First-principles data

Formula  Space group  System  Method  Remark  Result  experiment
Fe2P  P-62m  -  vdW-DF2  -  Fe spin moment 2.22 Bohr magnetons  ordered moment 1.7 μB (single crystal, for Fe, 77 K, polarized neutron diffraction at liquid-nitrogen temperature)
cubic CsPbCl₃  Pm-3m  -  r2SCAN0  -  calculated direct band gap 3.67 eV  -
B2 ScCu  Pm-3m  -  SCAN  -  V/N 16.8 Å^3/atom  volume 17.26 Å³/atom (diffraction)
zinc-blende BN  -  -  optB88-vdW  -  formation energy -1.35 eV per atom  formation enthalpy -266.9 kJ/mol (powder, 298.15 K, fluorine bomb calorimetry)
barite-type BaCrO₄  -  -  r²SCAN  -  unit cell dimension a 9.102 Å; b-axis lattice constant 5.534 Å; unit cell dimension c 7.337 Å  a = 9.103, b = 5.526, c = 7.337 Å (diffraction, on the paper's own axes)
calcite-type GaBO3  R-3c  -  HSE  -  formation energy -2.23 eV per atom  -
BaV₂O₆·H₂O  P2₁2₁2₁  -  rev-vdW-DF2  -  bulk modulus 35 GPa  -
Rb₂CuCl₄  Cmce  -  PBE0  -  single-crystal elastic constant C33 15.3 GPa; single-crystal elastic constant C44 11.7 GPa; single-crystal elastic constant C66 5.4 GPa  -
monoclinic GeP  -  -  SCAN  -  formation energy -0.01 eV per atom  formation enthalpy -21 kJ/mol (298.15 K)
BaLa₂In₂S₇  Pbam  -  r²SCAN  -  calculated band-gap energy 1.77 eV  -
double perovskite Ba₂MgWO₆  -  -  GGA-PBE  of the electrons alone, at long wavelengths  refractive index 2.13; birefringence δ 0.000  -
C14 TiCr2  P63/mmc  -  SCAN  -  bulk modulus 218 GPa  bulk modulus 159 GPa (C14)
orthorhombic perovskite LaGaO₃  -  -  HSE06+D3  -  high-frequency dielectric constant 4.35  -
cubic ZrO₂  Fm-3m  -  vdW-DF3-opt2  -  long-wavelength transverse optical (TO) phonon frequency 246 cm⁻¹  zone-centre TO phonon 354 cm⁻¹ (fluorite)
tetragonal Zn₃P₂  -  -  LAK  -  speed of sound for longitudinal waves 5.29 km s⁻¹; shear-wave speed 2.99 km s⁻¹; Debye characteristic temperature 370 K  longitudinal speed of sound 5.181 km/s (polycrystal, ultrasonic), transverse speed of sound 2501 m/s (polycrystal, ultrasonic), Debye temperature 320 K (tetragonal)
L12 FeNi3  Pm-3m  -  AM05  -  isotropic modulus of rigidity 112 GPa; polycrystalline elastic modulus E 288 GPa; isotropic Poisson ratio ν 0.287; single-crystal elastic constant C11 318 GPa; single-crystal elastic constant C12 179 GPa; single-crystal elastic constant C13 179 GPa  C11 246 GPa (298 K), C12 153.8 GPa (rectangular parallelepiped resonance)
monoclinic WO₃  P2₁/c  -  SCAN  -  unit cell dimension a 7.268 Å; b-axis lattice constant 7.532 Å; unit cell dimension c 10.524 Å; lattice angle β 132.89 degrees  a = 7.297, b = 7.528, c = 7.68 Å (monoclinic, powder, P21/n setting, XRD Rietveld refinement, on the paper's own axes)
hexagonal CrH  -  -  r²SCAN  -  cohesion energy 2.86 eV per atom  -
BeTe  F-43m  with r2SCAN cell and atomic positions  r2SCANh  -  calculated direct band gap 4.58 eV  smallest direct gap 4.1 eV (298 K)
orthorhombic Sb2Se3  Pnma  -  r2SCAN+D3  -  high-frequency dielectric constant 15.0  electronic permittivity 15.1 (Sb2S3 type, single crystal, along c, 300 K, infrared reflectivity)
vacancy-ordered layered perovskite Cs₃Bi₂Br₉  -  -  GGA-PBE  -  formation energy -1.27 eV per atom  -
chalcopyrite CuFeS₂  -  with r2SCAN cell and atomic positions  G₀W₀@HSE06  -  calculated band-gap energy 1.24 eV  band gap 0.53 eV (chalcopyrite, 298 K)
braunite (Mn₇SiO₁₂)  -  -  RPBE  -  V/N 11.0 Å^3/atom  volume 10.19 Å³/atom (diffraction)
Ru2Si3  Pbcn  -  revTPSS  -  calculated band-gap energy 0.60 eV  band gap 0.7 eV (orthorhombic, resistivity vs temperature)
rock-salt KBr  -  using the r2SCAN-rVV10 relaxed structure  HSE06 with spin-orbit coupling  -  calculated band-gap energy 5.51 eV  band gap 7.3 eV (threshold of recombination-luminescence excitation)
Heusler Ni₂TiAl  -  -  revPBE+D3  -  V/N 12.1 Å^3/atom  -
calcite-type MgCO₃  -  -  revPBE  -  isotropic modulus of rigidity 56.8 GPa; polycrystalline elastic modulus E 142 GPa; isotropic Poisson ratio ν 0.247; single-crystal elastic constant C11 217 GPa; single-crystal elastic constant C12 64.6 GPa; single-crystal elastic constant C13 44.5 GPa  shear modulus 68 GPa (magnesite, single crystal, 298 K, isotropic average), Young's modulus 169.7 GPa (magnesite), Poisson's ratio 0.251 (calcite type, 298 K, Hill average of single-crystal stiffnesses, ultrasonic pulse), C11 259 GPa (magnesite), C12 75.6 GPa (magnesite, 298 K), C13 61 GPa (Brillouin scattering)
BaNd₂CuO₅  P4/mbm  -  PBE+D3  -  unit cell dimension a 6.710 Å; unit cell dimension c 5.832 Å  a = 6.695, c = 5.819 Å (diffraction)
NaI  Fm-3m  -  MS2  -  long-wavelength transverse optical (TO) phonon frequency 112 cm⁻¹  zone-centre TO phonon 117 cm⁻¹ (infrared reflectivity oscillator fit)
Sn₄As₃  R-3m  -  B3LYP  without LO-TO splitting  highest-frequency Γ mode without LO–TO splitting 175 cm⁻¹  Sn4As3 (R3m): highest zone-centre phonon 178 cm⁻¹ (single crystal, polarized Raman)
cubic perovskite TlMnCl₃  -  -  BLYP  -  isotropic modulus of rigidity 13.5 GPa; polycrystalline elastic modulus E 35.3 GPa; isotropic Poisson ratio ν 0.305; single-crystal elastic constant C11 46.1 GPa; single-crystal elastic constant C12 22.1 GPa; single-crystal elastic constant C13 22.1 GPa  -
Ba2YCu3O7  Pmmm  -  RPBE  without LO-TO splitting  highest-frequency Γ mode without LO–TO splitting 535 cm⁻¹  -